When YScAu$_{2}$Cd$_{2}$ (P4/mmm, #123) is calculated with r²SCAN, the cell volume per atom is 21.0 Å³/atom. We ran HSEsol on Mg$_{7}$Sn (Fm$\bar{3}$m, #225) (under biaxial strain of +3% in the (001) plane) and found that its calculated E$_{gap}$ is 0.00 eV. When CsBiSSe (R3m, #160) (under biaxial strain of -1.6% in the (0001) plane) is calculated with r2SCAN+SOC, the cell volume per atom is 32.0 Å³/atom. We ran LDA (VWN) on Pb$_{3}$Hg$_{3}$S$_{2}$Te$_{4}$ (P4mm, #99) and found that its calculated E$_{gap}$ is 0.00 eV. We ran PBEsol on Hf2FeCu3Al2 (P3m1) and found that its DOS near E$_{F}$ (about ±0.2 eV) is 0.728 states/eV per atom. We ran r²SCAN on ordered Ba$_{0.5}$Sr$_{0.5}$GaF$_{5}$ (Imm2, #44) (remark: doubtful) and found that its D$_{calc}$ is 4.192 g/cm³, its average nearest-neighbor distance is 2.020 Å, its cell parameter a is 4.980 Å and its lattice parameter b is 14.98 Å. When Pb4Sn2STe5 (P3m1) is calculated with HSE06 (remark: doubtful: it includes the strain energy of another functional's geometry), the heat of formation is -0.39 eV/atom. When D019 Mn$_{3}$Ga is calculated with r²SCAN, the magnetization M is 2.66 μ_B/atom. Measurements on it find a saturation moment per atom of 0.015 μB (Ni3Sn type (D0_19), 0 K, from saturation magnetization). We ran MGGAC on M'-yttrium tantalate (P2/c, #13) (+2.4% [010]/[001] shear strain) and found that its calculated minimum direct band gap is 5.132 eV. Experiment gives unstrained YTaO4 (C2/c) a band gap of 5.0 eV (transmittance). When ScZn$_{2}$SbO$_{6}$ (R3, #146) is calculated with WC (remark: doubtful: it includes the strain energy of another functional's geometry), the heat of formation is -2.02 eV/atom. We ran PET-OMAD-S (machine-learned potential) on Y$_{2}$BiO$_{2}$ (I4/mmm, #139) (pressure: 5 GPa) and found that its cell volume per atom is 18.5 Å³/atom. When Ca2MnBiO6 (C2/m) is calculated with HSE06, the magnetization M is 0.36 μ_B/atom.